{"formula": "MgY4Se7", "sg": "Cm", "case": "+1% uniaxial strain along [010]", "xc": "PBEsol", "unit cell dimension a [Å]": 12.96, "lattice constant b [Å]": 3.959, "cell length c [Å]": 11.84, "crystallographic density Dx [g/cm³]": 5.286, "mean NN distance [Å]": 2.764, "minimum first-shell coordination distance d_min of Mg [Å]": 2.659}
{"formula": "rhombohedral KYS₂", "sg": "R-3m, no. 166", "xc": "HSE06", "calculated min. direct gap [eV]": 4.096}
{"formula": "orthorhombic Be₂CdSe₂Te", "sg": "Cmc2₁, no. 36", "xc": "HSE06", "atomic volume [Å3/atom]": 21.9}
{"formula": "monoclinic Ca₂HfTaSb₄", "sg": "P2/m, no. 10", "xc": "HSE06", "remark": "without LO-TO splitting", "highest-frequency Γ mode without LO–TO splitting [cm-1]": 211}
{"formula": "cubic ZrRuRhGa", "sg": "F-43m, no. 216", "case": "applied [110]–[001] shear of +3.38%", "xc": "SevenNet-l3i5 (machine-learned potential)", "softest optical mode frequency at q = 0 (negative if unstable) [cm-1]": 107.1}
{"formula": "trigonal Co₃Ag₂Ru₃", "sg": "P3m1, no. 156", "case": "lattice fixed to that of Co₃Ag₂Cu₃", "xc": "r2SCAN", "remark": "without LO-TO splitting", "highest-frequency Γ mode without LO–TO splitting [cm-1]": 315}
{"formula": "BaIn4Bi2", "sg": "C2/m", "xc": "HSEsol+SOC", "electronic DOS in a window of about ±0.2 eV centered on the Fermi energy [states/eV per atom]": 0.449}
{"formula": "monoclinic Zn₆S₅Se", "sg": "C2/m, no. 12", "xc": "LDA", "atomic volume [Å3/atom]": 15.8}
{"formula": "Fe2Pd3Au", "sg": "P4/mmm", "xc": "HSE06", "electronic DOS in a window of about ±0.2 eV centered on the Fermi energy [states/eV per atom]": 0.314, "spin polarization near the Fermi level [%]": -31.84, "largest atomic spin magnetic moment [μ_B]": 3.544}
{"formula": "zinc-blende AlN", "case": "-3% axial strain along [110] at fixed cross-section", "measured": "unstrained AlN (zincblende, F-43m): band gap = 5.34 eV", "xc": "GW (G₀W₀@HSE06)", "calculated E_gap [eV]": 5.20}
{"formula": "beta-NaS", "sg": "P63/mmc", "measured": "NaS (R-3m): volume = 26.23 Å³/atom (diffraction)", "xc": "PET-OMat-S (machine-learned potential)", "atomic volume [Å3/atom]": 22.6}
{"formula": "PbCdSn2Se4", "sg": "C2/m", "xc": "PBEsol", "softest optical mode frequency at q = 0 (negative if unstable) [cm-1]": 50.95}
{"formula": "hexagonal YAgO₂", "sg": "P6₃/mmc, no. 194", "case": "under 8 GPa", "xc": "r2SCAN", "atomic volume [Å3/atom]": 15.5}
{"formula": "cubic LiTiRuP", "sg": "F-43m, no. 216", "xc": "HSE06", "calculated min. direct gap [eV]": 2.442}
{"formula": "orthorhombic Ca₂PF", "sg": "Pmmn, no. 59", "xc": "r2SCAN", "atomic volume [Å3/atom]": 21.2}
{"formula": "InGaAsBi", "sg": "I212121", "xc": "r2SCAN", "crystallographic density Dx [g/cm³]": 6.473, "mean NN distance [Å]": 2.611, "unit cell dimension a [Å]": 6.213, "lattice constant b [Å]": 6.216, "cell length c [Å]": 12.45, "⟨dNN⟩ (Bi site, 4-fold coordination) [Å]": 2.785}